DFT results

compound	space group	system	functional	remark	result	experiment
YbCuAs2 (100) surface	P4/nmm	5.8 Å thick film	r²SCAN+SOC	doubtful: it includes the strain energy of another functional's geometry	surface energy per unit area 1.2 J/m^2	-
zinc metasilicate ilmenite	-	point defect Cd(Si), substituted fraction x = 1/14	r²SCAN+D3(BJ)	-	net magnetic moment of the simulation cell (spin only) 2 Bohr magnetons; maximum atom-resolved spin moment 0.230 Bohr magnetons	-
BaCuGe3	I4mm	-	DFT (PBEsol)	-	near-Fermi-level density of states (DOS, window half-width ≈ 0.4 eV) 0.269 states/eV per atom	-
Sc3O	R-3c	point defect Lu(Sc), substituted fraction x = 1/24	DFT (PBEsol)	-	substitutional energy 0.2 eV	-
Ca3La2	R-3m	-	OFR2	-	near-Fermi-level density of states (DOS, window half-width ≈ 0.4 eV) 1.365 states/eV per atom	-
Ni6SnSe2	I4mm	(100) surface, 7.3 Å film	SOGGA	-	workfunction 4.6 eV	-
InCu3O2 (110) surface	Cmce	11.4 Å thick film	DFT (r2SCAN)	-	mean nearest-neighbour (NN) spacing 1.938 Å; film thickness measured between the outermost atomic centers 9.208 Å; minimum atomic pair distance r_min 1.823 Å	-
BiTaO4	P-1	Y substituting for Ta (site 1 of 2), 1 in 4	SCAN+rVV10	-	calculated width of the largest electronic gap close to EF 2.400 eV; calculated energy separation between the highest filled and lowest empty states 0.938 eV	undoped BiTaO4 (P-1): band gap = 3.06 eV (powder, UV-vis diffuse reflectance)
W2Mo2STe7	P1	point defect Mo(i)^0, 24-atom simulation cell, with respect to the elemental phases	hybrid DFT (HSE06)	doubtful: it includes the strain energy of another functional's geometry	formation enthalpy 3.0 eV	-
ScAlGe	-	(100)-oriented film, thickness t ≈ 8 Å (ordered-cell indices)	hybrid DFT (HSE06)	-	near-Fermi-level density of states (DOS, window half-width ≈ 0.2 eV) 0.343 states/eV per atom	-
Cu2InAlS4 (100) surface	I-42m	13.5 Å thick film	vdW-DF3-opt1	-	conduction band minimum below the vacuum level 4.3 eV	-
NaRaIrH6	F-43m	point defect O(i)^0, 36-atom simulation cell, with respect to the elemental phases	r²SCAN+rVV10	doubtful	formation enthalpy 2.3 eV	-
Sr2MgZnBi4 (100) surface	I-4m2	4.5 Å thick film	hybrid DFT (HSE06)	-	conduction band minimum below the vacuum level 3.4 eV	-
Sc2FeRuCo4C2	I4/mmm	-	PBEsol+DMFT	-	calculated Eg 0.0 eV	-
SnI2	C2/m	Te substituting for I (site 2 of 3), 1 in 18	rVV10	doubtful: the moment doesn't fit the electron count, so bands are partly filled on this k-mesh	calculated width of the largest electronic gap close to EF 1.055 eV; calculated energy separation between the highest filled and lowest empty states 0.000 eV	undoped SnI2 (C2/m): band gap = 2.4 eV
ScRh2Si2	I4/mmm	point defect Ni(Rh), substituted fraction x = 1/10	DFT (r2SCAN)	-	near-Fermi-level density of states (DOS, window half-width ≈ 0.4 eV) 0.440 states/eV per atom	-
Rb2MoBr5I	I4mm	point defect V(Mo)^0, 36-atom simulation cell, with respect to the elemental phases	r²SCAN+rVV10	-	formation enthalpy 3.6 eV	-
MgPt2Ni	I4/mmm	-	DFT (PBEsol)	-	magnetization M 0.3 Bohr magnetons per atom	-
fcc palladium	-	-	PBEsol+DMFT	-	largest paramagnetic-state d-shell local moment at long times 0.134 Bohr magnetons; maximum instantaneous local moment of a d shell 0.734 Bohr magnetons	-
YAuAgIn	F-43m	(110) surface, 9.7 Å film	DFT (PBEsol)	-	near-Fermi-level density of states (DOS, window half-width ≈ 0.2 eV) 0.562 states/eV per atom	-
Gd2CCl	R-3m	-	hybrid DFT (HSE06)	-	near-Fermi-level density of states (DOS, window half-width ≈ 0.2 eV) 0.221 states/eV per atom; spin polarization ratio near the Fermi energy 2.14 %; maximum atom-resolved spin moment 7.088 Bohr magnetons	-
Ca6PdAu5	Cmmm	-	HISS	-	near-Fermi-level density of states (DOS, window half-width ≈ 0.4 eV) 0.473 states/eV per atom	-
GeSnO4	P21/c	-	MACE-MPA-0 (machine-learned potential)	-	volume 11 Å³ per atom	-
MoNiAu2 (110) surface	P4mm	3.9 Å thick film	DFT (PBEsol)	-	near-Fermi-level density of states (DOS, window half-width ≈ 0.2 eV) 0.819 states/eV per atom	-
LiCdTi2Al2Ga2	Fmm2	-	MACE-MPA-0 (machine-learned potential)	-	formation energy -0.3 eV/atom	-
MoAgCl6	R-3	-	DFT-LDA	-	near-Fermi-level density of states (DOS, window half-width ≈ 0.4 eV) 0.573 states/eV per atom; spin polarization ratio near the Fermi energy 49.24 %; maximum atom-resolved spin moment 0.771 Bohr magnetons	-
UTcC2	Pnma	(001) surface, 16.4 Å film	MS-PBEl	-	workfunction 4.5 eV	-
iron indium selenide (FeIn2Se4)	I-42m	point defect Zn(Fe), substituted fraction x = 1/5	DFT (PBEsol)	-	near-Fermi-level density of states (DOS, window half-width ≈ 0.4 eV) 0.307 states/eV per atom; spin polarization ratio near the Fermi energy -94.32 %; net magnetic moment of the simulation cell (spin only) 16.02 Bohr magnetons; maximum atom-resolved spin moment 3.174 Bohr magnetons	-
La3Ru2Sn7	P2/m	-	BEEF-vdW	-	near-Fermi-level density of states (DOS, window half-width ≈ 0.4 eV) 0.669 states/eV per atom	-
HfH2Se2 (010) surface	C2/m	11.4 Å thick film	DFT (PBEsol)	-	surface energy per unit area 0.5 J/m^2	-
SnPt4Se10	P-3m1	S substituting for Se (site 5 of 5), 2.5% S	HSE06+D3(BJ)	doubtful: differences from other cells or methods may come from unequal k-meshes, smearings or other settings	near-Fermi-level density of states (DOS, window half-width ≈ 0.4 eV) 0.125 states/eV per atom	-
Ba2CuZn	P63/mmc	(10-10) surface, 11.5 Å film	DFT (PBEsol)	-	workfunction 2.6 eV	-